Simulation summary

NiWO4 [P2/c], -0.75% biaxial strain in the (010) plane / HSE (remark: not the ground state) / volume: 10.6 Å³ per atom; vs observed: unstrained NiWO4 (P2/c): volume 10.65 Å³/atom (diffraction)
chalcopyrite MgSiP2 [I-42d] / PET-MAD-S 1.6+D3(BJ) (machine-learned potential) / formation energy: -0.53 eV per atom
Cu8Se3O [F-43m, no. 216] / r2SCAN0 / calculated band gap: 3.45 eV
ZrW3B4 [Pmm2, no. 25] / GGA-PBEsol (remark: without LO-TO splitting) / highest zone-center phonon: 721 cm⁻¹
rutile germanium oxide [P42/mnm, no. 136], strained +4.5% in shear between [001] and [110] / r2SCAN+D3(BJ) / energy relative to the unstrained cell: 9.445 meV/atom / shear stress: 7.280 GPa
HfSn3S3Se5 [P3m1, no. 156] / SCAN / electron effective mass: 0.47 electron masses
2-MnP4 [P-1] / r2SCANh / calculated band gap: 1.40 eV; vs observed: MnP4 (monoclinic 8-layer (8L), C2/c): band gap 0.28 eV (single crystal, thermal gap, twice the resistivity activation energy, resistivity vs temperature)
SrGa5 [P6/mmm, no. 191] / GGA-PBEsol / formation energy: -0.30 eV per atom
γ-TaNO / HSE / calculated band gap: 3.42 eV; vs observed: band gap 2.03 eV (powder, optical)
Ca4AsPO [I4mm] / GGA-PBEsol (remark: without LO-TO splitting) / highest zone-center phonon: 442 cm⁻¹
V2NbSi2 [P4/mbm, no. 127] / GGA-PBEsol / bulk modulus: 199 GPa
HfZrMo2 [Fm-3m, no. 225] / HSE / mean Fermi velocity: 5.138 10⁵ m/s
MgYScIn [F-43m, no. 216] / GGA-PBEsol / calculated band gap: 0.00 eV
K6Ag2IBr3 [C2] / r²SCAN (remark: doubtful) / hole mass (harmonic mean over directions): 1.756 m_e
SnSiGe2 [Fmm2, no. 42], biaxially strained by +3% in the (010) plane / HSE / density of states within about 0.2 eV of the Fermi level: 0.023 states/eV per atom
CaClI [C2/m, no. 12], +3% axial strain along [001] at fixed cross-section / G0W0+BSE / binding energy of the lowest direct exciton: 1.093 eV / energy of the lowest bright exciton: 5.713 eV / refractive index at 589 nm with excitons: 1.839
Al3B2P3As2 [R3m, no. 160], biaxially strained by -1.5% in the (0001) plane / HSE / strain normal to the (0001) plane: 0.621 %
BaSrAuGa [R3m] / GGA-PBEsol / density of states within about 0.2 eV of the Fermi level: 0.787 states/eV per atom / mean Fermi velocity: 2.730 10⁵ m/s / shear modulus (Hill average): 8.37 GPa / Young's modulus (Hill average): 21.76 GPa / elastic constant C11: 53.47 GPa / elastic constant C12: 17.93 GPa
Al3Zr [P4/mmm], on the lattice of Mg3Zr / GGA-PBEsol / density of states within about 0.2 eV of the Fermi level: 0.806 states/eV per atom / mean Fermi velocity: 4.078 10⁵ m/s / Drude plasma energy (mean over directions): 5.046 eV / Drude plasma energy (in the basal plane): 4.968 eV / Drude plasma energy (along c): 5.197 eV / resistivity times mean free path, ρλ (mean over directions): 11.32 10⁻¹⁶ Ω m²
Ga2Al2N3Sb [Cmm2, no. 35] / HSE / calculated band gap: 0.00 eV
Y2CuAl [P4/mmm, no. 123] / rSCAN / formation energy: -0.36 eV per atom
Cu2HgSiS4 [Pc, no. 7] / HSE12s / volume: 19.7 Å³ per atom
GaAl3AsP2Sb [Cm, no. 8] / PET-OMat-S (machine-learned potential) / longitudinal speed of sound in a polycrystal: 5.683 km/s / transverse speed of sound in a polycrystal: 3.243 km/s / elastic Debye temperature: 373.6 K
ScTlS2 [R-3m, no. 166] / r²SCAN (remark: without LO-TO splitting) / highest zone-center phonon: 313 cm⁻¹
TaW4 [R-3m], -1% biaxial strain in the (11-20) plane / GGA-PBEsol / density of states within about 0.2 eV of the Fermi level: 0.386 states/eV per atom / energy relative to the unstrained cell: 4.747 meV/atom / mean in-plane stress, positive in tension: -5.060 GPa
Hf3TaPd2Sb6 [Fmm2, no. 42] / GGA-PBEsol / bulk modulus: 121 GPa
LaHS2 [P21/m, no. 11], under uniaxial strain of -1% in the [100] direction / GGA-PBEsol / lowest optical phonon at the zone centre (negative if imaginary): -159.6 cm⁻¹
Ir3Ni2 [C2/m, no. 12] / GGA-PBEsol / lowest optical phonon at the zone centre (negative if imaginary): 132.7 cm⁻¹
kesterite-type Cu2ZnGeTe4, biaxially strained by +1% in the (110) plane / r²SCAN / lattice constant c: 12.11 Å / density: 5.843 g/cm³ / mean distance to the nearest neighbour: 2.589 Å / shortest distance from Zn to its first shell of neighbours: 2.645 Å / longest distance from Zn to its first shell of neighbours: 2.655 Å / strain normal to the (110) plane: -0.657 %; vs observed: unstrained Cu2ZnGeTe4 (stannite, I-42m): density 6.067 g/cm³ (300 K, X-ray)
LiCuGa2Se4 [I-42m, no. 121] / GGA-PBEsol / bulk modulus: 54 GPa
Pb6SSe5 [C2/m, no. 12], (100) in-plane biaxial strain of +1%, no out-of-plane cell relaxation / r²SCAN (remark: without LO-TO splitting) / highest zone-center phonon: 161 cm⁻¹
In2Ga2SbN5 [R3m] / HSE / calculated band gap: 0.00 eV